DFT results

## monoclinic InSc5N6 in P2/m
HSE06 results
a-axis lattice constant: 5.529 angstrom
b-axis lattice constant: 3.197 angstrom
lattice parameter c: 7.811 angstrom
mass density: 5.095 g/cm3
⟨d_NN⟩: 2.236 angstrom
interaxial angle β in the conventional cell: 90.23 °

## rhombohedral ZnMnSe2 in R-3m
LDA+SOC results
remark: not the ground state
net spin moment: 1.13 μB per atom

## hexagonal NaCsS in P-6m2
AM05 results
average electron effective mass: 0.30 m_e

## MgCd2HgO4 in Cmmm
r²SCAN results
average distance from Hg to its 6 nearest neighbors: 2.465 angstrom

## triclinic SbPO2F6 in P-1
PBEsol+D3(BJ) results
average electron effective mass: 1.37 m_e

## tetragonal AgZnPO4 (silver zinc phosphate) in I-4, +0.8% biaxial strain in the (001) plane
r²SCAN results
static relative permittivity: 6.7

## tetragonal Rh2NbTi5 in P-4m2
r²SCAN results
calculated band gap: 0.00 eV

## BaAg2TiF8 in P2/m, +1.5% biaxial strain in the (100) plane, other dimensions held
TASK results
calculated min. direct gap: 2.582 eV

## tetragonal AlLa2CaO in P4/mmm
SCAN+rVV10 results
heat of formation: -1.48 eV atom⁻¹

## Heusler Fe2MnGe
vdW-DF-cx results
heat of formation: -0.16 eV atom⁻¹

## tetragonal FeNb2 in I4/mcm
PBEsol results
calculated band gap: 0.00 eV

## In4Al2PSb5 in P3m1, -1.5% biaxial strain in the (0001) plane
r²SCAN results
remark: without LO-TO splitting
highest Γ-point phonon frequency: 339 cm^-1

## cubic Ta4GeSn3 in P-43m
r²SCAN results
heat of formation: 1.42 eV atom⁻¹

## monoclinic AuNa4IBrCl in P2/m
PBEsol results
compression modulus: 21 GPa

## cubic GaAgC4N4 in P-43m
r²SCAN results
remark: without LO-TO splitting
highest Γ-point phonon frequency: 2289 cm^-1

## cubic Au4NaCs3 in Pm-3m
r²SCAN-L results
average electron effective mass: 0.37 m_e

## fluorite-type lanthanum dihydride in Fm-3m, +1% biaxial strain in the (110) plane
r²SCAN results
DOS within ~0.2 eV of E_F: 0.309 states/eV per atom
average electron speed at the Fermi level: 5.277 10⁵ m/s
unscreened plasma energy averaged over polarisation directions: 3.930 eV
direction-averaged resistivity scaling figure of merit (ρ_0λ): 17.54 10⁻¹⁶ Ω m²
energy relative to the unstrained structure: 1.322 meV/atom
mean in-plane normal stress in the tension-positive convention: 1.362 GPa
measured: LaH2 (Fm-3m): plasma energy 3.88 eV (film, ellipsometry)

## tetragonal HgZnCuBTe4 in I-4
PBEsol results
average electron effective mass: 0.06 m_e

## monoclinic GaRh2Si2 in C2/m
PET-MAD-S 1.6 (machine-learned potential) results
atomic volume: 14.5 Å^3/atom

## tetragonal AlCu5Ag2 in I4/mmm
r²SCAN results
DOS within ~0.2 eV of E_F: 0.246 states/eV per atom

## orthorhombic KPSSe2 in Immm
HSE06 results
remark: without LO-TO splitting
highest Γ-point phonon frequency: 535 cm^-1

## tetragonal Pb2GeSn in P-4m2
PET-OMAD-S (machine-learned potential) results
Hill-averaged shear modulus G_H: 14.20 GPa
isotropic Young's modulus in the Voigt–Reuss–Hill (VRH) scheme: 37.87 GPa
elastic tensor component C11: 60.04 GPa
elastic tensor component C12: 22.43 GPa
elastic tensor component C13: 31.31 GPa
elastic tensor component C33: 50.44 GPa

## tetragonal Fe2SiGe in P4/mmm
vdW-DF2 results
DOS within ~0.4 eV of E_F: 0.554 states/eV per atom
maximum phonon frequency at Γ (simulation cell): 297.7 cm^-1
enthalpy of mixing ΔH_mix from the Pm-3m end members FeSi and FeGe: 47.81 meV/atom

## monoclinic Nb2W2S4TeSe3 in Pm
rVV10 results
atomic volume: 21.3 Å^3/atom